Computed values

Formula, Symmetry, Case, Method, Remark, Result, expt.
Cs₂Hg₃S₄, Ibam, geometry from r2SCAN plus rVV10 nonlocal correlation, LC-ωPBE, -, calculated E_gap 7.88 eV, "optical gap = 2.8 eV (roughly, at an unstated temperature)"
linnaeite (Co₃S₄), -, -, r²SCAN+D4, in its own antiferromagnetic order, net magnetization 0.00 Bohr magnetons per atom, -
CsCl-type TlBr, -, -, HSE06 hybrid DFT, -, Debye characteristic temperature 110 K, "Debye temperature = 114.5 K (CsCl type, single crystal, 300 K, from elastic constants, Hill average of single-crystal constants, ultrasonic pulse)"
USi3, Pm-3m, -, revTPSS, -, mean atomic volume 15.7 A^3/atom, volume = 16.44 Å³/atom (diffraction)
rock salt CaO, Fm3̄m, -, HSE06 hybrid DFT, -, a-axis lattice constant 4.795 Å, a = 4.815 Å
RbCoF3, Pm-3m, -, "r²SCAN+U, with HSE06's ε∞", -, ε(0) 6.2, static permittivity = 6.32 (infrared reflectivity fit)
γ-CuBr, F4̄3m, using the r²SCAN-relaxed structure, TASK, -, calculated E_gap 1.79 eV, band gap = 3.08 eV
Cr3Si, Pm-3n, -, MS2, -, mean atomic volume 11.2 A^3/atom, volume = 11.81 Å³/atom (diffraction)
Ba(IO₃)₂·H₂O, C2/c, -, r2SCAN meta-GGA, -, calculated minimum direct band gap 4.30 eV, -
zircon-type TmPO₄, -, -, "AM05, Reuss's bound, as under hydrostatic pressure", -, bulk modulus B 147 GPa, "bulk modulus = 144 GPa (zircon, 300 K, high-pressure XRD)"
Cr₂(SO₄)₃, R3̄, -, BEEF-vdW, -, spin moment at the Cr site 2.45 μB, -
triclinic Ag₂Mo₂O₇, -, -, r2SCAN meta-GGA, -, mean atomic volume 13.3 A^3/atom, volume = 13.37 Å³/atom (diffraction)